DFT results

Task: estimate the LAK result for AlSi2TaO8 (I-4m2, No. 119) (remark: doubtful: it includes the strain energy of another functional's geometry).
Answer: E_form -3.02 eV atom⁻¹

Q: What does GFN1-xTB (tight binding) give for a 2D sheet of ordered TiSe0.25S1.75 (-0.75% uniaxial strain along a shortest lattice vector) (remark: doubtful: the cells may differ in a second way, such as a distortion that only some of them made, so their differences needn't come from the stated change)?
A: The energy difference ΔE with respect to the unstrained lattice is 0.142 meV/atom and the 2D uniaxial stress σ (positive in tension) is -0.328 N/m.

Task: estimate the r2SCAN meta-GGA result for ordered Sn0.25Ge0.75Te (Cmmm, No. 65).
Answer: calculated bandgap energy 0.00 eV

Task: estimate the PBE0 result for Al3As2Sb (P3m1) (+4.5% shear strain between [11-20] and [1-100]).
Answer: calculated E_g^dir 1.859 eV

Task: estimate the GGA-PBEsol result for CaAl2ZrO6 (P4/mmm, No. 123).
Answer: softest optical mode frequency at q = 0 (negative if unstable) -240.7 cm-1

Q: What does GGA-PBE give for RuNiGe2 (P4/mmm, No. 123) (-1.5% biaxial strain in the (001) plane)?
A: The density of electronic states g(E) within roughly 0.2 eV on either side of the Fermi level is 0.477 states/eV per atom, the energy difference ΔE with respect to the unstrained lattice is 3.914 meV/atom and the mean in-plane stress σ_∥ (positive = tensile) is -3.208 GPa.

Task: estimate the revTPSS result for NiAs-type PtSn.
Answer: volume per atom 19.9 Å^3/atom
When it is measured, the volume is 19.78 Å³/atom (diffraction).

Task: estimate the HSE06 hybrid DFT result for RuO4 (C2/c, No. 15).
Answer: calculated bandgap energy 3.47 eV

Task: estimate the GGA-PBE result for ordered SrHf0.5Zr0.5O3 (Pmna, No. 53).
Answer: calculated E_g^dir 3.683 eV

Q: What does GGA-PBE give for RuRhCo8 (P3m1, No. 156) (-2% uniaxial strain along [11-20])?
A: The cell parameter a is 2.572 angstrom, the c lattice constant is 20.35 angstrom, the crystallographic density D_x is 9.754 g/cm^3, the mean nearest-neighbor separation is 2.477 angstrom, the minimum distance from Rh to its nearest neighbors is 2.519 angstrom and the longest Rh bond length in the first coordination shell is 2.615 angstrom.

Task: estimate the r2SCAN meta-GGA result for ScRh (Pm-3m, No. 221) (on the lattice of YRh).
Answer: calculated bandgap energy 0.00 eV
Measurements on unstrained ScRh (CsCl type, Pm-3m) find a band gap of 0 eV (a metal, no gap).

Q: What does MACE-MPA-0 (machine-learned potential) give for ordered Sn0.5Ge1.5SiN4 (Pm, No. 6)?
A: The Debye temperature Θ_D from the average sound velocity is 536.6 K.

Q: What does SevenNet-l3i5 (machine-learned potential) give for ordered Hf0.25Ti0.75O2 (C222, No. 21)?
A: The volume per atom is 12.4 Å^3/atom.

Task: estimate the rev-vdW-DF2 result for NiBr2 (P-3m1, No. 164) (started as C2/m).
Answer: largest local magnetic moment (spin contribution) 1.346 μ_B
Experimentally, NiBr2 (CdCl2 type, R-3m) has an ordered moment of 2 μB (for Ni).

Q: What does GW (G0W0@PBE) give for antifluorite Rb2Se?
A: The calculated E_g^dir is 3.527 eV.

Q: What does GGA-PBE give for a sheet of ZrSnS4?
A: The cell parameter a is 3.679 angstrom, the cell parameter along the b axis is 6.477 angstrom, the mean nearest-neighbor separation is 2.572 angstrom and the thickness t measured between outermost atomic centres is 2.931 angstrom.